Calculated properties

PET-MAD-S 1.6 (machine-learned potential) run on α-aluminum finished: bulk modulus B = 83 GPa [observed: bulk modulus = 72 GPa (approximate value)]
PBE run on YZn (space group Pm-3m), using the LaZn cell parameters finished: bulk modulus B = 33 GPa [observed: unstrained YZn (Pm-3m): bulk modulus = 64.2 GPa (single crystal, from single-crystal elastic constants)]
PBE run on rutile VO2 (space group P42/mnm) finished: bulk modulus B = 226 GPa [observed: VO2 (monoclinic M1, P21/c): bulk modulus = 194 GPa (single crystal, 300 K, single-crystal XRD equation of state)]
PBEsol run on LiNa2CuTe2 (space group P-6m2) finished: bulk modulus B = 29 GPa
r2SCAN run on wurtzite SiGe (space group P63mc) finished: bulk modulus B = 85 GPa
MACE-MPA-0 (machine-learned potential) run on NbRuCoAg (space group Pmmm) (remark: doubtful: it relaxed to a cell whose proportions differ from the given one's by over 8%) finished: bulk modulus B = 196 GPa
PET-OMAD-S (machine-learned potential) run on PbSi3Ge4 (space group Pmm2) finished: bulk modulus B = 64 GPa
SevenNet-l3i5 (machine-learned potential) run on LaTaO2S2 (space group R-3m) finished: bulk modulus B = 129 GPa
GFN1-xTB (tight binding) run on NbW2MoS8 (space group P3m1) finished: bulk modulus B = 58 GPa
PBEsol run on barium disilicide (space group P6/mmm) finished: bulk modulus B = 57 GPa [observed: BaSi2 (Pnma): bulk modulus = 27.94 GPa (powder, high-pressure X-ray diffraction)]
r2SCAN run on AlN (space group Fm-3m) finished: bulk modulus B = 278 GPa [observed: bulk modulus = 221 GPa (rock-salt, high-pressure phase, zero-pressure value, energy-dispersive XRD)]
GFN1-xTB (tight binding) run on SnSi5C6 (space group P31m) finished: bulk modulus B = 193 GPa
GFN1-xTB (tight binding) run on WZ indium arsenide finished: bulk modulus B = 53 GPa [observed: InAs (cubic, F-43m): bulk modulus = 58 GPa]
PET-OMAD-S (machine-learned potential) run on Hf2MoN3 (space group P-3m1) finished: bulk modulus B = 272 GPa
SevenNet-l3i5 (machine-learned potential) run on KLaHf2O6 (space group P4/mmm) finished: bulk modulus B = 166 GPa
PBEsol run on ordered Sc0.75Al0.25N (space group P-6m2) finished: bulk modulus B = 176 GPa